Calculated properties

SrSnCO in P3m1, no. 156
functional: SCAN
calculated smallest direct gap: 0.819 eV

wurtzite LiF, at p = 6 GPa
functional: GW (G0W0 from PBE)
calculated smallest direct gap: 12.39 eV
experiment: LiF (Fm-3m) at ambient pressure: band gap 13.7 eV (single crystal, optical absorption)

SiC in P6̄m2, no. 187, initial space group P6̄m2
functional: HSE06
calculated smallest direct gap: 2.664 eV
experiment: SiC (3C, F-43m): smallest direct gap 6.0 eV (298 K)

Hf₂TiSiO₈ in Cmm2, no. 35, under biaxial strain of +2% in the (100) plane
functional: PBEsol
calculated smallest direct gap: 2.118 eV

GaInP2 in P3m1
functional: PBEsol
calculated smallest direct gap: 0.737 eV
experiment: Ga0.5In0.5P (alloy, F-43m): band gap 1.9 eV (298 K, direct, random alloy (disordered Ga/In))

Hf₂PtNiGe₂ in P4̄m2, no. 115
functional: PW91
calculated smallest direct gap: 0.607 eV

Y₂InGaO₆ in P6̄m2, no. 187
functional: PBEsol
calculated smallest direct gap: 2.614 eV

Cs₃MgCl₅ in I4/mcm, no. 140
functional: PBE
calculated smallest direct gap: 4.215 eV

ScInAl₂N₄ in P3m1, no. 156, at p = 3 GPa
functional: r²SCAN
calculated smallest direct gap: 2.009 eV

Hf₃ZrO₈ in P4̄m2, no. 115, under biaxial strain of -0.8% in the (100) plane
functional: AM05
calculated smallest direct gap: 4.226 eV

Ga₃As₂Sb in Imm2, no. 44, under biaxial strain of +1.5% in the (001) plane
functional: r²SCAN
calculated smallest direct gap: 0.464 eV

W4SSe7 in P3m1, +2.4% uniaxial strain along [1-100]
functional: GFN1-xTB (tight binding)
calculated smallest direct gap: 1.243 eV

cubic PbHfO₃ in Pm3̄m, no. 221
functional: PBEsol
calculated smallest direct gap: 2.393 eV
experiment: PbHfO3 (perovskite, Pbam): band gap 3.4 eV (optical measurement)

Rb4ZnPAs in R3m, on the lattice of K4ZnPAs
functional: PBEsol
calculated smallest direct gap: 1.130 eV

Sn₃GeO₈ in Immm, no. 71, uniaxial ε_[010] = +1.5%, ε⊥ = 0
functional: PBE
calculated smallest direct gap: 0.552 eV

MgZn₅O₆ in R3, no. 146, under biaxial strain of -1% in the (0001) plane
functional: PBEsol
calculated smallest direct gap: 1.078 eV